Al5Rh2Ti (Cm) / r²SCAN+D3(BJ) / electronic DOS in a window of about ±0.2 eV centered on the Fermi energy: 0.472 states/eV per atom
Pd3LaB (Pm-3m), on the lattice of EuPd3B / TASK / electronic DOS in a window of about ±0.2 eV centered on the Fermi energy: 0.724 states/eV per atom
antiperovskite Co4N / DFT-r2SCAN / electronic DOS in a window of about ±0.2 eV centered on the Fermi energy: 0.998 states/eV per atom / spin polarization near the Fermi level: -80.43 % / max. atomic spin moment ms: 2.087 μB [measured: Co4N (Pm-3m): ordered moment = 1.75 μB (film, for Co, 17 K, polarised neutron reflectivity at 0.5 T)]
Y2C (R-3m) / DFT-r2SCAN / electronic DOS in a window of about ±0.2 eV centered on the Fermi energy: 0.772 states/eV per atom / Fermi velocity averaged over the Fermi surface: 2.291 10⁵ m/s / Hill-averaged shear modulus GH: 30.42 GPa / isotropic Young's modulus in the Voigt–Reuss–Hill (VRH) scheme: 79.10 GPa / elastic stiffness coefficient c11: 150.7 GPa / elastic stiffness coefficient c12: 49.36 GPa
MoTi3C3N (R3m) / mBEEF / electronic DOS in a window of about ±0.2 eV centered on the Fermi energy: 0.365 states/eV per atom
WRhNi2 (I4/mmm) / r²SCAN+rVV10 / electronic DOS in a window of about ±0.2 eV centered on the Fermi energy: 0.680 states/eV per atom / Fermi velocity averaged over the Fermi surface: 3.439 10⁵ m/s
WV (Cmmm) / MS-B86bl / electronic DOS in a window of about ±0.2 eV centered on the Fermi energy: 0.917 states/eV per atom / Fermi velocity averaged over the Fermi surface: 4.942 10⁵ m/s
In3Te4 (R-3m), +1.6% uniaxial strain along [1-100] / DFT (LDA) / electronic DOS in a window of about ±0.2 eV centered on the Fermi energy: 0.216 states/eV per atom
Al4IrRh3 (P4/mmm) / LAK / electronic DOS in a window of about ±0.2 eV centered on the Fermi energy: 0.255 states/eV per atom
WSi (P4/nmm) / DFT-PBEsol / electronic DOS in a window of about ±0.2 eV centered on the Fermi energy: 0.235 states/eV per atom / Fermi velocity averaged over the Fermi surface: 4.780 10⁵ m/s / Hill-averaged shear modulus GH: 171.4 GPa / isotropic Young's modulus in the Voigt–Reuss–Hill (VRH) scheme: 420.3 GPa / elastic stiffness coefficient c11: 394.8 GPa / elastic stiffness coefficient c12: 182.1 GPa
PbHgCu2S2Te2 (Fmm2), on the lattice of Cu2HgGeS2Te2 / DFT-HSE06 / electronic DOS in a window of about ±0.2 eV centered on the Fermi energy: 0.062 states/eV per atom
Pt4SiGe3 (Pmm2), on the lattice of Sn4SiGe3 / OFR2 / electronic DOS in a window of about ±0.2 eV centered on the Fermi energy: 1.103 states/eV per atom